Simulation summary

Within r²SCAN+D3(BJ), copper gallium ditelluride (space group Pm) (+1.6% biaxial strain in the (001) plane) is found to have an atomic volume of 26 A^3/atom. Within GGA-PBEsol, Ta2N (space group P-31m) is found to have an atomic volume of 13 A^3/atom. Within HSE, V2Re7 (space group P-3m1) (-2.4% biaxial strain in the (0001) plane) is found to have an atomic volume of 14 A^3/atom. silver antimony ditelluride (space group Cmmm) was studied in GGA-PBEsol, where its atomic volume equals 27 A^3/atom. When AgSbTe2 (P4/mmm) is measured, the volume is 27.91 Å³/atom (293 K, diffraction). Within GGA-PBEsol, Sc2SbS (space group R-3m) is found to have an atomic volume of 20 A^3/atom. Within GGA-PBEsol, TiVO4 (space group P212121) is found to have an atomic volume of 10 A^3/atom. RuNiCu3Al5 (space group P4mm) was studied in HSE, where its atomic volume equals 13 A^3/atom. Within HSE, LaLi3Al2 (space group P6/mmm) is found to have an atomic volume of 21 A^3/atom. C22H16N2 (space group P21/c) (at 2 GPa) was studied in r²SCAN+D3(BJ), where its atomic volume equals 9 A^3/atom. In the lab, C22H16N2 (P21/c) at ambient pressure shows a volume of 10.29 Å³/atom (120 K, diffraction). Within r²SCAN+SOC, MgZr4N5 (space group Immm) (+3% biaxial strain in the (001) plane) is found to have an atomic volume of 12 A^3/atom. Lu3CP (space group Cmcm) was studied in r²SCAN, where its atomic volume equals 19 A^3/atom. Within GGA-PBEsol, fcc palladium is found to have an atomic volume of 15 A^3/atom. Experiment gives Pd (Fm-3m) a volume of 14.71 Å³/atom (diffraction). C10H18 (space group P21/c) (at 1.5 GPa) was studied in r²SCAN+D3(BJ), where its atomic volume equals 7 A^3/atom. In the lab, C10H18 (P21/c) at ambient pressure shows a volume of 7.68 Å³/atom (100 K, diffraction). Within SCAN+rVV10, Nb (space group Pm-3n) is found to have an atomic volume of 18 A^3/atom. As measured, Nb (Im-3m) has a volume of 18.07 Å³/atom (diffraction). Sr2Bi2O2Se3 (space group C2/m) (+3% biaxial strain in the (001) plane) was studied in MACE-MPA-0 (machine-learned potential), where its atomic volume equals 27 A^3/atom. Measurements on unstrained Sr2Bi2O2Se3 (P21/c) find a volume of 24.33 Å³/atom (295 K, diffraction). ZnAuAg3 (space group Cm) (Cm order with 56% unlike pairs) was studied in r²SCAN, where its atomic volume equals 17 A^3/atom. Within HSE, V2Au (space group C2/m) (+0.5% biaxial strain in the (100) plane) is found to have an atomic volume of 15 A^3/atom. ZrAgIn (space group P-62m) was studied in GGA-PBEsol, where its atomic volume equals 20 A^3/atom. LiSc2BiO6 (space group R3) (-2.25% biaxial strain in the (0001) plane) was studied in r²SCAN+rVV10+SOC, where its atomic volume equals 12 A^3/atom. RbTe (space group P-62m) (at 2 GPa) was studied in r²SCAN, where its atomic volume equals 43 A^3/atom. Within rev-vdW-DF2, Bi3SbSe2Te4 (space group Pm) is found to have an atomic volume of 32 A^3/atom. alpha-AgSbS2 (space group C2/c) (started as C2/c) was studied in DFT-LDA, where its atomic volume equals 22 A^3/atom. When AgSbS2 (C2/c) is measured, the volume is 23.17 Å³/atom (diffraction). Within MACE-MPA-0 (machine-learned potential), CePt2Zn3 (space group P6/mmm) (-3% biaxial strain in the (0001) plane) is found to have an atomic volume of 17 A^3/atom. Within PET-OMat-S (machine-learned potential), Tl2TeCl4I2 (space group I4/m) is found to have an atomic volume of 36 A^3/atom. Within r²SCAN+rVV10, Fe2MoTe6 (space group C2/m) is found to have an atomic volume of 24 A^3/atom. FeIr2Zn (space group P4/mmm) was studied in GGA-PBEsol, where its atomic volume equals 13 A^3/atom. WInO4 (space group Cmmm) (+1% uniaxial strain along [010]) was studied in MACE-MPA-0 (machine-learned potential) (remark: doubtful: it relaxed to a cell whose proportions differ from the given one's by over 8%), where its atomic volume equals 13 A^3/atom. Within GGA-PBEsol, LaNi4Ge (space group Cmmm) is found to have an atomic volume of 14 A^3/atom. Within r²SCAN+D3(BJ), C9H5N (space group P-1) is found to have an atomic volume of 11 A^3/atom. When it is measured, the volume is 11.28 Å³/atom (120 K, diffraction). VPtS4 (space group Cm) (spins parallel) was studied in rev-vdW-DF2, where its atomic volume equals 19 A^3/atom. W4Mo3 (space group R-3m) (-1.2% biaxial strain in the (0001) plane) was studied in EAM (force field), where its atomic volume equals 16 A^3/atom. Ta2WMoN4 (space group P3m1) (at 2 GPa) was studied in GGA-PBEsol, where its atomic volume equals 10 A^3/atom.